DFT results

[PET-OMAD-S (machine-learned potential)] CsMgCl3 (P63/mmc): average volume per atom = 28 Å³/atom
[DFT-r2SCAN] Ta₂NbC₃ (P3̄m1), neutral Nb vacancy defect, 24-atom cell: average outward displacement of the defect's nearest neighbors = 0.037 Å, largest displacement magnitude among host-lattice atoms = 0.123 Å
[PET-OMat-S (machine-learned potential)] W2MoSi6 (C222), (001) surface, 13.3 Å film: surface energy per unit area = 1.6 J/m^2
[DFT-r2SCAN] ordered GaP₀.₅As₀.₅(112̄0) surface (R3m), 5.8 Å film (remark: doubtful: it includes the strain energy of another functional's geometry): surface energy per unit area = 0.8 J/m^2
[SCAN] α-silicon nitride, neutral Si vacancy defect (site 2 of 2), 28-atom cell: calculated largest energy gap near the Fermi level = 3.588 eV, calculated E_LUMO − E_HOMO = 0.261 eV; vs measured: undoped Si3N4 (P31c): optical gap 5.6 eV (powder, diffuse reflectance edge)
[PBE+D3(BJ)] In6Se5S (Cm), sheet, 1 layer (remark: doubtful): IP = 6.0 eV
[WC] Tl3AsSeS2 (Cm): average volume per atom = 26 Å³/atom
[DFT-PBE] NaTaSO₂ (P4/mmm): average volume per atom = 15 Å³/atom
[DFT-PBEsol] HfZrTiN₃ (I4mm): lattice parameter along the a axis = 3.140 Å, cell length c = 13.32 Å
[PBE+D3(BJ)] AlBNP (P6̄m2), neutral B-on-P antisite defect, 48-atom cell, from the pure elements: ΔE_f = 2.2 eV
[WC] Pd₃Ga (Pm3̄m) (remark: doubtful): density of states N(E) averaged over approximately E_F ± 0.4 eV = 0.750 states/eV per atom
[DFT-PBE] ordered Ga₀.₅Al₀.₅N(112̄0) surface (R3m), 4.7 Å film: mean nearest-neighbour distance = 1.846 Å, film thickness measured between the outermost atomic centers = 3.308 Å, closest atom–atom distance = 1.805 Å
[DFT-PBEsol] AgCuS (silver copper sulfide) (Pnma), (010) slab, 5.9 Å film: electron affinity = 4.0 eV
[DFT (LDA)] GeSb2Se2Te2, Bi substituting for Te (site 1 of 2) in a sheet, 1 in 8 (remark: doubtful): total magnetization of the cell = 0.000 Bohr magnetons, maximum local spin moment = 0.000 Bohr magnetons
[DFT-PBE] BiSbTe3, sheet: lattice parameter along the a axis = 4.359 Å, b-axis lattice constant = 7.566 Å, mean nearest-neighbour distance = 3.041 Å, out-of-plane distance between the outermost atoms = 7.500 Å, avg. distance from Te to its 3 NNs = 3.105 Å
[PET-MAD-S 1.6 (machine-learned potential)] ZrMoN₂(112̄0) surface (P6̄m2), 4.5 Å film: surface energy per unit area = 1.8 J/m^2
[MEAM (force field)] NiAl₂(001) surface (Immm), 12.0 Å film: surface energy per unit area = 1.1 J/m^2
[DFT-PBE] SnSi₂(110) surface (Imma), 9.7 Å film, hydrogen-capped: electron affinity = 3.6 eV
[DFT-PBEsol] iron triantimonide skutterudite, Fe-site Ag, 1 in 8: ΔE_sub = 0.2 eV
[DFT-PBEsol] ordered W₀.₂₅Mo₀.₇₅N (P3̄m1), neutral Mo vacancy defect (site 2 of 2), 32-atom cell: average outward displacement of the defect's nearest neighbors = 0.001 Å, largest displacement magnitude among host-lattice atoms = 0.093 Å
[DFT-r2SCAN] fluorite-type lutetium dihydride: lattice parameter along the a axis = 5.003 Å; vs measured: a = 5.033 Å (cubic fluorite-type, powder)
[DFT-r2SCAN] HfTa₄C₅ (tetratantalum hafnium pentacarbide) (R3̄m), Hf-site Ti, 1 in 4: lattice parameter along the a axis = 3.170 Å, cell length c = 38.78 Å, mean distance between the dopant and its 6 nearest neighbours = 2.244 Å, atomic volume change ΔΩ/Ω_0 = -0.847 %
[DFT-PBEsol] CuP2 (P21/c), neutral Cu interstitial, 24-atom cell, P-rich (remark: doubtful: it includes the strain energy of another functional's geometry): ΔE_f = 1.9 eV
[PBE+D4] SrLa, (11-20) film, about 12 Å thick, with Ba for the outermost Sr: electron work function = 2.3 eV
[HSE06@PBE] Na2TaNbO6 (R3): calculated VBM–CBM gap = 4.5 eV
[DFT (LDA)] RuCoSi₂ (P2₁): density of states N(E) averaged over approximately E_F ± 0.2 eV = 0.796 states/eV per atom, maximum local spin moment = 0.000 Bohr magnetons
[DFT-PBE] ordered NaAgSe₀.₅Te₀.₂₅S₀.₂₅ (I4mm): average volume per atom = 23 Å³/atom
[revTPSS] ZrSe₂ (zirconium diselenide) (P2₁/c), Zr-site Nb, 25% Nb: total magnetization of the cell = 0.969 Bohr magnetons, maximum local spin moment = 0.630 Bohr magnetons
[PET-OMat-S+D3(BJ) (machine-learned potential)] ordered In₀.₅Ga₀.₅S₀.₂₅Se₀.₇₅ (P3m1), S-site P, 1 in 4: ΔE_sub = 1.3 eV
[HSE06@PBE] Mg₅CdO₆ (C2/m): calculated lowest direct bandgap = 4.617 eV
[WC] Al (aluminum) (Fm3̄m), (111) slab, 14.0 Å film (remark: doubtful: it includes the strain energy of another functional's geometry): surface energy per unit area = 0.9 J/m^2; vs measured: Al (Fm-3m): mean surface energy 0.98 J/m² (solid-vapor surface)
[HSEsol] geikielite (magnesium titanate), (0001) slab, 9.2 Å film: electron affinity = 1.5 eV